First-principles data

LiNbO2 (P63/mmc) (at 4 GPa) was studied in optB86b-vdW, where its electron effective mass equals 1.63 m0. zinc-blende InP (F-43m) (at 2 GPa) was studied in PBEsol+D3(BJ), where its average volume per atom equals 24.4 Å^3/atom. Measurements on InP (F-43m) at ambient pressure find a volume of 25.41 Å³/atom (diffraction).